Calculated properties

CuSrBaO3 (Imm2, No. 44), (001) biaxial strain, ε = -2%
functional: SevenNet-0+D3(BJ) (machine-learned potential)
volume: 15.5 A^3/atom

Mg3SbH3 (Pm-3m, No. 221)
functional: GLLB-SC
harmonic mean of the directional hole effective masses: 0.678 m₀

Mg3H4Se5 (P-3m1, No. 164)
functional: PBE+D3(BJ)
volume: 18.0 A^3/atom

ordered Si0.125Ge0.875 (P3m1, No. 156)
functional: PBE0
calculated energy band gap: 1.43 eV

AlGaInAs3 (Imm2, No. 44), -1.5% [010] uniaxial strain
functional: PBE+D3(BJ)
calculated lowest direct bandgap: 0.228 eV

ordered In0.5Al0.5N (P3m1, No. 156)
functional: PBE+D3(BJ)
softest optical mode frequency at q = 0 (negative if unstable): 142.2 cm⁻¹

ZrS2, sheet
functional: DFT-HSE06
IP: 7.04 eV

Ni3Pd (Cmmm, No. 65)
functional: DFT-r2SCAN
density of states within about 0.2 eV of the Fermi energy: 0.897 states/eV per atom
electron spin polarization in an energy window around E_F: -68.38 %
largest local magnetic moment (spin contribution): 0.910 Bohr magnetons

ordered Cd0.5Zn0.5SiO3 (R3, No. 146)
functional: RPBE+D3
CBM effective mass: 0.32 m₀

GeSiC (P3m1)
functional: revTPSS
density of states within about 0.2 eV of the Fermi energy: 0.184 states/eV per atom

rhombohedral FeLaO3, (0001) biaxial strain, ε = -3%
functional: DFT-PBE
volume: 11.9 A^3/atom
experiment: unstrained FeLaO3 (Pnma): volume = 12.14 Å³/atom (275 K, diffraction)

ordered K3P0.5As0.5 (P-6m2, No. 187)
functional: DFT-PBE
volume: 37.4 A^3/atom

Al2ScB5As8 (Cm, No. 8)
functional: PET-OMAD-S (machine-learned potential)
volume: 16.8 A^3/atom

PbCsF3 (I4/mcm, No. 140)
functional: SevenNet-0 (machine-learned potential)
E_f: -2.52 eV atom⁻¹

Ni2Fe (I4/mmm, No. 139), (001) biaxial strain, ε = +2.4%
functional: SevenNet-0 (machine-learned potential)
volume: 10.9 A^3/atom

MgZn3S2Se2 (Cm)
functional: DFT-PBEsol
calculated energy band gap: 1.51 eV

Sb2Te3 (R-3m, No. 166), under 4 GPa pressure
functional: DFT-HSE06
calculated energy band gap: 0.00 eV
experiment: Sb2Te3 (rhombohedral, R-3m) at ambient pressure: band gap = 0.3 eV

ZrWMo2N4 (P-3m1)
functional: PET-OMat-S (machine-learned potential)
compression modulus: 305 GPa

ordered Hf0.5Zr0.5GeO4 (P2, No. 3), (100) biaxial strain, ε = +0.5%
functional: DFT-PBEsol
energy relative to the unstrained structure: 0.396 meV per atom
mean in-plane normal stress in the tension-positive convention: 1.040 GPa

Hf (P6/mmm)
functional: MACE-MPA-0 (machine-learned potential)
Voigt–Reuss–Hill shear modulus: 67.05 GPa
Young's modulus (Voigt–Reuss–Hill average): 171.8 GPa
E − E_hcp: 34.94 meV per atom
Poisson's ratio (Hill): 0.281
polycrystalline longitudinal elastic wave velocity v_l: 4.069 km/s
polycrystalline shear wave velocity: 2.245 km/s
experiment: Hf (P63/mmc): shear modulus = 56 GPa (293 K), Poisson's ratio = 0.3 (97.0 wt% Hf, 2.8 wt% Zr); Hf (hcp, P63/mmc): Young's modulus = 138 GPa (294 K), longitudinal speed of sound = 3671 m/s (293 K), transverse speed of sound = 2000 m/s

NiPtFe2 (P3m1, No. 156)
functional: SevenNet-0 (machine-learned potential)
E_f: 0.09 eV atom⁻¹

Sn2GeSiO6 (R3)
functional: SevenNet-l3i5 (machine-learned potential)
stiffness matrix element C44: 1.45 GPa

SeS2 (C2, No. 5), (010) biaxial strain, ε = +2%
functional: PBE+D3(BJ)
calculated energy band gap: 1.10 eV

ordered Sc0.8In0.2N (C2/m, No. 12), +1.6% [001] uniaxial strain, lateral dimensions fixed
functional: DFT (LDA)
calculated lowest direct bandgap: 1.267 eV